Computed values

We ran DFT-PBE on ZrNiAl (P6̄2m, no. 189) and found that its V/N is 16.1 Å³ per atom.
We ran PBE+D3(BJ) on Cd₂GeZnS₄ (Amm2, no. 38) (under 6 GPa pressure) and found that its V/N is 17.7 Å³ per atom.
When Mg₇Ti (P6̄m2, no. 187) (-0.75% equibiaxial strain in (0001)) is calculated with DFT-PBE, the V/N is 21.7 Å³ per atom.
When TiCu (R3̄m, no. 166) is calculated with DFT-PBE, the V/N is 14.6 Å³ per atom. In the lab, TiCu (P4/mmm) shows a volume of 14.08 Å³/atom (diffraction).